Crystal & Space group & Case & measured & Theory & Volume [Å³ per atom] \\
\hline
HfSi & Cmmm, No. 65 & - & HfSi (Pnma): volume = 16.97 Å³/atom (diffraction) & PBEsol & 17.1 \\
B2 TiAl & - & - & - & AM05 & 15.8 \\
InAlS$_{3}$ & Cm, No. 8 & - & - & SCAN & 21.0 \\
8H-ZnS & P6$_{3}$mc, No. 186 & under uniaxial strain of -1% in the [0001] direction & unstrained ZnS (8-layer polytype, P63mc): volume = 19.71 Å³/atom (diffraction) & PBE & 20.1 \\
SiGe & Imm2 & - & - & PBEsol & 21.5 \\
LuF3 & P-3m1 & - & - & r²SCAN & 13.9 \\
Na$_{2}$TaNbO$_{6}$ & R3, No. 146 & under uniaxial strain of +1% in the [0001] direction & - & PET-OMAD-S (machine-learned potential) & 12.0 \\
CaMg$_{2}$Bi$_{2}$ & P$\bar{3}$m1, No. 164 & under uniaxial strain of -3% in the [11$\bar{2}$0] direction & unstrained CaMg2Bi2 (P-3m1): volume = 29.57 Å³/atom (173 K, diffraction) & PBEsol & 29.1 \\
antifluorite K$_{2}$S & - & - & volume = 33.65 Å³/atom (diffraction) & MACE-MPA-0 (machine-learned potential) & 34.9 \\
spinel Y$_{2}$CdS$_{4}$ & - & 1 GPa & - & LDA & 23.7 \\
Rb$_{2}$N$_{2}$O$_{3}$Se$_{2}$S & Pm, No. 6 & - & - & PBEsol & 23.8 \\
WMo$_{2}$S$_{6}$ & Cm, No. 8 & - & - & MACE-MPA-0+D3(BJ) (machine-learned potential) & 17.6 \\
K$_{2}$ZrMoO$_{6}$ & P4/mmm, No. 123 & 6 GPa & - & PET-OMAD-S (machine-learned potential) & 12.7 \\
HgPbSSe & P3m1 & - & - & PBE & 34.1 \\
In$_{2}$Ga$_{3}$As$_{5}$ & R3m, No. 160 & biaxial ε$_{∥}$ = +2%, (0001) plane & - & GFN1-xTB (tight binding) & 25.5 \\
SnPtS$_{2}$Se$_{2}$ & Pm, No. 6 & 8 GPa & - & LDA & 18.3 \\
B2NP & P3m1 & at 6 GPa & - & r²SCAN+D3(BJ) & 9.2 \\
AlBN2 & Pmm2 & - & - & r²SCAN+rVV10 & 10.7 \\
GeSb$_{2}$Te$_{4}$ & R$\bar{3}$m, No. 166 & biaxial ε$_{∥}$ = +0.5%, (0001) plane & - & MACE-MPA-0 (machine-learned potential) & 30.5 \\
BaTi$_{2}$NbO$_{6}$ & R32, No. 155 & 6 GPa & - & PBEsol & 11.4 \\
InAlNSb & P3m1, No. 156 & - & - & SevenNet-l3i5 (machine-learned potential) & 22.5 \\
Ge$_{3}$Si & P$\bar{4}$m2, No. 115 & - & - & PBEsol & 22.0 \\
cubic perovskite PbSnO$_{3}$ & - & - & PbSnO3 (Fd-3m): volume = 15.39 Å³/atom (diffraction) & PBEsol & 13.6 \\
BaPbPI & Pmm2 & - & - & PBE & 48.9 \\
GeSb$_{2}$O$_{6}$ & P$\bar{3}$1m, No. 162 & - & - & r²SCAN & 13.1 \\
C54 TiSi2 & Fddd & +2.25% uniaxial strain along [010] & unstrained TiSi2 (Fddd): volume = 14.14 Å³/atom (diffraction) & SevenNet-0 (machine-learned potential) & 14.4 \\
Ga$_{4}$PAs$_{2}$Sb & I$\bar{4}$2m, No. 121 & - & - & PET-OMAD-S (machine-learned potential) & 23.3 \\
InGaSe2Te & R3m & - & - & PBE+D3(BJ) & 24.6 \\
WMoRu$_{5}$Ir & Amm2, No. 38 & - & - & r²SCAN & 14.1 \\
Ti$_{2}$ZrNbSi$_{4}$ & Pm, No. 6 & - & - & PBE & 15.7 \\
Zr$_{2}$TiNiSi$_{4}$ & Pm, No. 6 & - & - & PET-OMAD-S (machine-learned potential) & 15.6 \\
LaFeNi4 & P-6m2 & +1.2% biaxial strain in the (11-20) plane & - & PBEsol & 14.1 \\